1. SC16 GaAs (Pa-3): r²SCAN volume 21.1 Å³ per atom; vs expt.: GaAs (F-43m): volume 22.59 Å³/atom (diffraction)